Simulation summary

PBE+D3(BJ) run on stannous telluride (SnTe) [No. 166] finished: volume per atom = 32.2 Å^3/atom; vs measured: SnTe (Fm-3m): volume 31.45 Å³/atom (diffraction)